DFT-HSE06 predicts that chalcopyrite copper indium selenide ([100], [001] shear strain component = +2.25%) has a calculated E_gap of 0.7 eV. As measured, unstrained CuInSe2 (I-42d) has a band gap of 1.04 eV (298 K).
DFT-PBE gives a two-dimensional crystal of carbon (+1.2% in-plane uniaxial strain perpendicular to the shortest lattice vector) (remark: doubtful) a WF of 4.3 eV.
DFT-PBE predicts that SiSn (P3̄m1) has a volume of 28 Å3/atom.
DFT-PBEsol gives GeSiO₄ (I4̄) (+2.4% equibiaxial strain in (110), other strain components zero) (remark: doubtful) a reciprocal of the direction-averaged inverse hole effective mass of 5.205 m_0.
PET-OMat-S (machine-learned potential) gives Ca2MnCuO6 (P4/mmm) an elastic constant C44 of 57.85 GPa.
DFT (LDA) gives alpha-Sn (Fd-3m) (remark: without LO-TO splitting) a highest-frequency Γ mode without LO–TO splitting of 187 cm-1. In the lab, Sn (diamond cubic (alpha-Sn), Fd-3m) shows a highest zone-centre phonon of 198 cm⁻¹ (film, 300 K, Raman spectroscopy).
MACE-MPA-0+D3(BJ) (machine-learned potential) predicts that tetragonal lead(II) titanate (P4mm) has a lowest zone-centre optic mode frequency (negative when imaginary) of 86.90 cm-1.
PET-OMat-S (machine-learned potential) gives Ba₃PBi (P6̄m2) a lowest zone-centre optic mode frequency (negative when imaginary) of 14.47 cm-1.
DFT-PBEsol gives FeSrBaH₆ (F4̄3m) (fixed BaCaFeH₆ cell) an average nearest-neighbor distance of 1.834 Å and a mean Sr-site bond distance (CN = 12) of 2.642 Å.
revTPSS predicts that Co3NiGeSi3 (R3) has a density of states within about 0.2 eV of the Fermi energy of 0.391 states/eV per atom.
DFT-PBEsol predicts that Sn₃Si₇ (R3m) ((0001)-plane biaxial strain: -0.8%) (remark: without LO-TO splitting) has a highest-frequency Γ mode without LO–TO splitting of 472 cm-1.
DFT-PBE predicts that sulvanite Cu3VS4 (P-43m) has an effective mass of electrons of 1.83 m_0.
DFT-PBEsol predicts that C15 Zn₂Mg has a lowest zone-centre optic mode frequency (negative when imaginary) of 72.47 cm-1.
r2SCAN+D3(BJ) gives 8H-carborundum (-3% [0001] uniaxial strain) an effective mass of electrons of 0.38 m_0. When unstrained SiC (alpha, wurtzite, P63mc) is measured, the electron mass is 0.6 m_e (300 K).
DFT (LDA) predicts that lead zirconate titanate 50/50 (Amm2) (+2% axial strain along [010] at fixed cross-section) (remark: doubtful) has a reciprocal of the direction-averaged inverse hole effective mass of 0.606 m_0.
DFT-PBEsol gives Ta2O5 (Cmmm) (+3% uniaxial strain along [100]) a volume of 14 Å3/atom. When unstrained Ta2O5 (Pmmm) is measured, the volume is 12.73 Å³/atom (diffraction).
HSE06@PBE predicts that anatase-type zirconium(IV) oxide (+3% equibiaxial strain in (001), other strain components zero) has a calculated E_gap of 5.6 eV. In experiments on unstrained ZrO2 (P21/c), the band gap is 5.5 eV.
DFT (LDA) predicts that rock-salt silver monochloride (Fm3̄m) ((001)-plane biaxial strain: +0.5%) has a lowest zone-centre optic mode frequency (negative when imaginary) of 123.7 cm-1, an average ε_∞ of 5.834, a long-wavelength refractive index n_∞ averaged over polarisation directions of 2.416 and an extraordinary minus ordinary refractive index of 0.018. As measured, unstrained AgCl (Fm-3m) has an electronic permittivity of 3.9. As measured, unstrained AgCl (cubic, Fm-3m) has a refractive index of 2.0224 (at 1000 nm).
DFT (LDA) predicts that In₂CdGeO₆ (P6̄m2) has an E_f of -1.6 eV atom⁻¹.
DFT-PBEsol gives wurtzite beryllium telluride a bulk modulus B of 60 GPa. Measurements on BeTe (zinc blende (B3), F-43m) find a bulk modulus of 66.8 GPa (powder, 300 K).
DFT-PBEsol predicts that Al₆V₃Hf₃C₁₀ (P3̄m1) (-2.25% equibiaxial strain in (0001), other strain components zero) has an average nearest-neighbor distance of 2.028 Å, a minimum first-shell coordination distance d_min of Hf of 2.227 Å and a maximum distance from Hf to its first-shell neighbors of 2.369 Å.
DFT-PBEsol gives ZrSiGe2 (P3m1) a volume of 24 Å3/atom.
DFT-PBE predicts that rhombohedral tetraaluminium tricarbide (R3̄m) (-1.2% [11̄00] uniaxial strain) has a volume of 12 Å3/atom. Experiment gives unstrained Al4C3 (R-3m) a volume of 11.42 Å³/atom (diffraction).
DFT-PBEsol predicts that a sheet of ZrSSe has an effective mass of electrons of 0.40 m_0.
revPBE gives Cd₂SeS (Pmn2₁) ((001)-plane biaxial strain: +1.5%) a volume of 28 Å3/atom.
SevenNet-0 (machine-learned potential) gives Al₉NbTaTi (Fmm2) a bulk modulus B of 119 GPa.
PW91 predicts that Mn2SSe (P3m1) (remark: not the ground state) has an E_f of -0.4 eV atom⁻¹.
DFT-PBE gives MnP-type palladium monogermanide ([100], [001] shear strain component = +2.4%) an average nearest-neighbor distance of 2.523 Å, a minimum first-shell coordination distance d_min of Pd of 2.500 Å and a maximum distance from Pd to its first-shell neighbors of 3.055 Å.
PW91 gives VTi₂CN₂ (P3̄m1) (remark: doubtful) a density of states within about 0.2 eV of the Fermi energy of 0.463 states/eV per atom.
rigid-ion Morse (force field) predicts that Sn₂ZnMgO₆ (R3) has a modulus of rigidity (Hill average) of 64.32 GPa, an E_Hill of 168.7 GPa, an elastic constant C11 of 288.2 GPa, an elastic constant C12 of 115.1 GPa, an elastic constant C13 of 81.43 GPa and an elastic constant C33 of 228.0 GPa.
DFT-PBEsol predicts that FeCo (Cmmm) has a density of states within about 0.2 eV of the Fermi energy of 0.915 states/eV per atom, an average band velocity magnitude at E_F of 3.571 10⁵ m/s, a spin polarization near E_F of -62.31 %, a largest on-site spin moment of 2.521 μB and an energy relative to the CsCl-type phase of 41.34 meV per atom. Experimentally, Fe0.5Co0.5 (alloy) has an ordered moment of 2.9 μB (for Fe, neutron diffraction).
rSCAN predicts that epsilon-indium(II) selenide has a calculated minimum direct energy gap of 0.660 eV. When it is measured, the band gap is 1.31 eV (4 K, near-band-edge photoluminescence peak).